Calculated properties

DFT-PBE run on Ge1 N4 Si1 Sn2 [Pmc2_1] (remark: doubtful) finished: orientationally averaged effective hole mass (harmonic average) = 0.447 m0
GFN1-xTB (tight binding) run on AlB5N3P3 [C2] (remark: without LO-TO splitting) finished: highest phonon wavenumber at q = 0 (without LO–TO splitting) = 1279 1/cm
RPBE run on O8 Si2 Sn1 Ti1 [Pmmm] finished: electron band mass = 0.58 m0
PET-OMAD-S (machine-learned potential) run on Ag1 I1 [Pm-3m] finished: mean atomic volume = 26.0 Å3/atom [experimental value: Ag1 I1 (P6mm): volume = 34.45 Å³/atom (diffraction)]
GFN1-xTB (tight binding) run on Mo2 Nb1 S8 W1 [P3m1], (0001) plane strained biaxially by +2%, remaining dimensions unchanged finished: calculated electronic band gap = 0.00 eV
DFT-PBE run on Pb2BiNbO6 [Amm2], -1% uniaxial strain along [001] finished: mean atomic volume = 18.0 Å3/atom
DFT (LDA) run on Mn2 Si2 Sm1 [I4/mmm] finished: DOS near EF (about ±0.2 eV) = 2.486 states/eV per atom, spin polarization near EF = 73.49 %, maximum spin magnetic moment on a single atom = 5.383 μB
DFT-PBEsol run on cubic LaAlO3 [Pm-3m], -2% uniaxial strain along [110] finished: electron band mass = 0.50 m0
PET-MAD-S 1.6 (machine-learned potential) run on tetragonal WSi2 [I4/mmm], uniaxial strain ∥ [001]: -3.6% finished: softest optical mode frequency at q = 0 (negative if unstable) = 269.2 1/cm
PET-OMAD-S (machine-learned potential) run on C1 Zr1 [Fm-3m], in the TaC lattice finished: compression modulus = 416 GPa [experimental value: unstrained C1 Zr1 (rock salt, Fm-3m): bulk modulus = 223.1 GPa (single crystal, from stiffness constants)]
PBE+D3(BJ) run on hexagonal GaTe finished: Voigt–Reuss–Hill shear modulus = 17.36 GPa, Young's modulus E in the Hill approximation = 42.92 GPa, C11 = 72.88 GPa, C12 = 19.91 GPa, C13 = 10.16 GPa, C33 = 35.72 GPa
DFT (r2SCAN) run on Ag1 Co1 Ni1 Ti1 [P4mm] (remark: doubtful: it includes the strain energy of another functional's geometry) finished: E_f = -0.10 eV/atom
DFT-PBE run on YTlSSe [R3m] finished: E_f = -1.45 eV/atom
PET-MAD-S 1.6 (machine-learned potential) run on As1 Ga1 In2 Y2 [Amm2] finished: compression modulus = 47 GPa
DFT (r2SCAN) run on BaSrHfZrO6 [P42/m], on the lattice of BaSrZrTiO6 finished: calculated electronic band gap = 4.44 eV
DFT-PBE run on I1 N1 Sr2 [R-3m] finished: mean atomic volume = 27.6 Å3/atom [experimental value: volume = 26.69 Å³/atom (150 K, diffraction)]
PET-OMat-S (machine-learned potential) run on NbSiC2 [P3m1], +1.6% biaxial strain in the (0001) plane, other dimensions held finished: strain energy Es = 8.174 meV atom⁻¹, average in-plane stress (tensile positive) = 6.240 GPa
rev-vdW-DF2 run on Ge4SSe3 [Pm], +2% biaxial strain in the (001) plane finished: length of lattice vector a = 4.460 Å, lattice parameter b = 3.919 Å, length of lattice vector c = 10.84 Å, mass per unit volume = 4.905 g/cm³, average nearest-neighbor distance ⟨dNN⟩ = 2.539 Å, minimum first-shell distance around S = 2.427 Å
DFT-PBEsol run on Ga1 In2 Sb3 [P3m1] finished: length of lattice vector a = 4.517 Å, length of lattice vector c = 11.08 Å, mass per unit volume = 5.637 g/cm³, average nearest-neighbor distance ⟨dNN⟩ = 2.735 Å, minimum first-shell distance around Sb = 2.652 Å, maximum first-shell Sb–neighbour separation r_max = 2.823 Å
DFT-PBE run on rock salt TiN, under biaxial strain of +3% in the (001) plane finished: mean atomic volume = 10.0 Å3/atom [experimental value: unstrained TiN (Fm-3m): volume = 9.51 Å³/atom (diffraction)]
PET-OMat-S (machine-learned potential) run on WMoRu6 [P-6m2], +2% biaxial strain in the (0001) plane finished: strain energy Es = 17.75 meV atom⁻¹, average in-plane stress (tensile positive) = 9.204 GPa
SevenNet-0 (machine-learned potential) run on HfZrNbN3 [Imm2], +2.25% biaxial strain in the (100) plane finished: mean atomic volume = 12.0 Å3/atom
PBE+D3(BJ) run on S5 Se3 Sn4 [P3m1] (remark: doubtful: the gap is so narrow that the bands may be inverted) finished: orientationally averaged effective hole mass (harmonic average) = 0.594 m0
DFT-PBEsol run on Ag1 Ir1 Ti6 [Pm-3] finished: mean atomic volume = 15.7 Å3/atom